Computed values

DSH+SOC run on Cs2KInBr2Cl2 (P2/m) finished: computed VBM–CBM gap = 5.40 eV
MS-PBEl run on ScAlIn (F-43m) finished: computed VBM–CBM gap = 0.00 eV
r²SCAN run on Cu2In (Cmcm), +1% (001) biaxial strain finished: computed VBM–CBM gap = 0.00 eV
rev-vdW-DF2 run on NiAs-type MgTe (P63/mmc), +1.5% shear strain between [1-100] and [11-20] finished: computed VBM–CBM gap = 0.79 eV [lab value: unstrained MgTe (phase not stated): band gap 3.6 eV]
WC run on TaNO (C2/m), uniaxial strain ε = -4.5% along [001] finished: computed VBM–CBM gap = 2.18 eV [lab value: unstrained TaNO (C2/m): band gap 2.03 eV (powder, optical)]
HSE run on ordered Al0.5Ga1.5O3 (Cm) finished: computed VBM–CBM gap = 4.64 eV [lab value: Al0.5Ga1.5O3 (alloy, monoclinic beta, C2/m): band gap 5.15 eV (film, XPS energy loss onset)]
DFT-LDA run on Ir2In2Al (C2/m) finished: computed VBM–CBM gap = 0.00 eV
HSE run on ordered MgS0.5Se0.5 (P-4m2), uniaxial strain ε = +1.2% along [001] finished: computed VBM–CBM gap = 3.83 eV
HSE12 run on MgBeSbH (P3m1) finished: computed VBM–CBM gap = 0.00 eV
vdW-DF-cx run on In2Te (R-3m), at 2 gigapascals finished: computed VBM–CBM gap = 0.00 eV
M06-HF run on SnO2 (P3221) finished: computed VBM–CBM gap = 10.50 eV [lab value: SnO2 (rutile, P42/mnm): band gap 3.7 eV (0 K)]
HSEsol run on Ge5Sn (P3m1) finished: computed VBM–CBM gap = 0.00 eV
HSE run on Mg2Hg5Se2Te5 (R3m), constrained to the Mg2Cd5Se2Te5 lattice finished: computed VBM–CBM gap = 0.00 eV
r2SCAN+rVV10+SOC run on Hf3Pt2SSe9 (P3m1) finished: computed VBM–CBM gap = 0.42 eV
AM05 run on NbNiIrPt (Pmmm) finished: computed VBM–CBM gap = 0.00 eV
evGW@r2SCAN run on VInF3 (Pm-3m) finished: computed VBM–CBM gap = 3.43 eV